Calculated properties

Formula, Space group, System, Functional, Remark, Result, measured
triclinic Zr₄Pt₂NiPd, "P1, #1", "P1 ordered phase, 67% dissimilar pairs", DFT-LDA, doubtful: it includes the strain energy of another functional's geometry, formation energy -0.82 eV per atom, -
UO3, P212121, -, SOGGA11-X, -, calculated band gap 6.17 eV, UO3 (Pm-3m): band gap = 2.17 eV (experimental value quoted from Idriss)
orthorhombic Ti₂CrCoPt₂Al₂, "Pmmm, #47", uniaxial strain ε = +1.5% along [100], v2-sregTM, -, density of states within about 0.2 eV of the Fermi level 0.325 states/eV per atom; spin polarisation near the Fermi level 78.12 %; largest spin moment on one atom 1.292 μB, -
TaTcIrGa, P42/mmc, -, HSE, doubtful: it includes the strain energy of another functional's geometry, formation energy -0.68 eV per atom, -
Mn3Si2Te6, P-31c, at 1.5 GPa, HSE, not the ground state, largest spin moment on one atom 4.398 μB, "Mn3Si2Te6 (P-31c) at ambient pressure: ordered moment = 4.2 μB (single crystal, for Mn, 4 K, single-crystal neutron diffraction)"
monoclinic La₂C₂N₄O, "C2/c, #15", -, GGA-PBEsol, -, volume 13.5 Å³ per atom, volume = 13.86 Å³/atom (diffraction)
cubic Ca₃GeO₅, "P4̄3m, #215", -, GGA-PBEsol, -, formation energy -2.65 eV per atom, -
monoclinic C₂N₂Te₄, "P2₁/c, #14", -, HSE06+D3(BJ), -, electron effective mass 0.91 electron masses, -
orthorhombic Ta₃Ru₄Cu, "Pmmm, #47", uniaxial strain ε = +1% along [001], r²SCAN, -, lattice constant a 3.216 Å; lattice constant b 4.311 Å; lattice constant c 8.733 Å; density 13.86 g/cm³; mean distance to the nearest neighbour 2.632 Å; shortest distance from Ta to its first shell of neighbours 2.563 Å, -
tetragonal LaPtIn₄Ga₂, "P4/mmm, #123", ε_biax = +1.5% in the (001) plane, r²SCAN, -, "density of states within about 0.2 eV of the Fermi level 0.300 states/eV per atom; energy relative to the unstrained cell 3.688 meV/atom; mean in-plane stress, positive in tension 1.673 GPa", -
triclinic BaAg₂GeSSe₃, "P1, #1", -, BEEF-vdW, doubtful: it includes the strain energy of another functional's geometry, formation energy -0.76 eV per atom, -
orthorhombic Ca₂LaIr, "Cmcm, #63", -, SevenNet-0 (machine-learned potential), without LO-TO splitting, highest zone-center phonon 170 cm⁻¹, -
tetragonal Ni₅MgAs, "P4/mmm, #123", -, SevenNet-0 (machine-learned potential), -, volume 12.6 Å³ per atom, -
trigonal Mg₂SiO₄, "P3̄m1, #164", ε_biax = -0.8% in the (0001) plane, rMS-RPBEl, -, "hole mass (harmonic mean over directions) 3.440 m_e; energy relative to the unstrained cell 1.147 meV/atom; mean in-plane stress, positive in tension -1.814 GPa", -
monoclinic SiSeS, "Pm, #6", -, rev-vdW-DF2, doubtful: it relaxed to a cell whose proportions differ from the given one's by over 8%, formation energy -0.55 eV per atom, -
monoclinic Ca₄HfZr₃S₁₂, "Pm, #6", -, HSE, -, calculated smallest direct gap 1.520 eV, -
monoclinic In₂Sc₃BN₆, "Pm, #6", -, MACE-MPA-0+D3(BJ) (machine-learned potential), -, volume 11.6 Å³ per atom, -
RbCdInI4Br2, C2, -1.5% biaxial strain in the (001) plane, r²SCAN, -, volume 42.2 Å³ per atom, -
orthorhombic LiTaS₃, "Pnma, #62", +3% biaxial (010) strain at constant perpendicular cell length, HSE, -, calculated smallest direct gap 1.772 eV, -
tetragonal Y₅CoPd₄, "P4/mmm, #123", cell parameters taken from Y₅CoAg₄, HSE, -, calculated band gap 0.00 eV, -
tetragonal Y₂Au₂In, "P4/mbm, #127", -, PET-OMAD-S (machine-learned potential), -, formation energy -0.85 eV per atom, -
LaOH, F-43m, -, HSE, doubtful: it includes the strain energy of another functional's geometry, formation energy -2.35 eV per atom, -
orthorhombic Ti₆MoAl₅, "Cmmm, #65", -, HSE, -, density of states within about 0.4 eV of the Fermi level 0.585 states/eV per atom, -
monoclinic Zr₄HfVN₆, "C2/m, #12", -, r²SCAN, -, calculated band gap 0.00 eV, -